| crystal | symmetry | system | method | remark | calculated band gap [eV] | measured |
|---|---|---|---|---|---|---|
| TiO2-II | - | +1% (010) biaxial strain | mBJ | - | 3.44 | TiO2 (Pbcn): band gap = 3.18 eV (powder, nanostructure, valence-loss EELS and UV-VIS diffuse reflectance) |
| tetragonal NbScO4 | P-4m2, tetragonal | - | revPBE | - | 1.81 | NbScO4 (monoclinic wolframite-type, P2/c): band gap = 4.8 eV (powder, UV-vis diffuse reflectance) |
| rhombohedral CoMn3O4 | R-3m, rhombohedral | - | DFT (PBEsol) | - | 0.00 | - |
| Na3SbSeS3 | R3m | - | HSE06@PBE | - | 2.81 | - |
| hexagonal Ni2Sc2N3I3 | P-6m2, hexagonal | - | HSEsol | - | 0.00 | - |
| MgO2 | R-3m | - | HSE06@PBE | - | 4.55 | MgO2 (Pa-3): optical gap = 4.41 eV (nanostructure, UV-Vis absorption) |
| Nb6PtAu | Pm-3 | -1.6% biaxial strain in the (001) plane | DFT (PBEsol) | - | 0.00 | - |
| monoclinic Sn3GeSi2N8 | Pm, monoclinic | uniaxially strained by +2% along [001], zero transverse strain | PBEsol+D3 | - | 0.89 | - |
| InAlN2 | P3m1 | - | HSE06 hybrid DFT | - | 2.10 | Al0.5In0.5N (alloy, wurtzite, P63mc): optical gap = 2.56 eV (film, sputtered on sapphire, degenerate n-type 10^20-10^21 cm-3, Burstein-Moss shifted) |
| orthorhombic SnS | Pnma, orthorhombic | uniaxial strain ε = +1% along [001] | GW (G₀W₀@PBE) | doubtful: the k-points may have missed a band edge, or a crossing of bands | 0.84 | unstrained SnS (orthorhombic, Pnma): band gap = 1.1 eV (approximate) |
| δ-GaSe | P63mc, hexagonal | +1.2% (0001) biaxial strain | HSE06@PBE | - | 1.25 | GaSe (P63mc): band gap = 3.0 eV (film, 2 layers, 77 K, scanning tunnelling spectroscopy) |
| monoclinic In6PAs2Sb3 | Cm, monoclinic | -1% (100) biaxial strain | DFT (PBE) | - | 0.00 | - |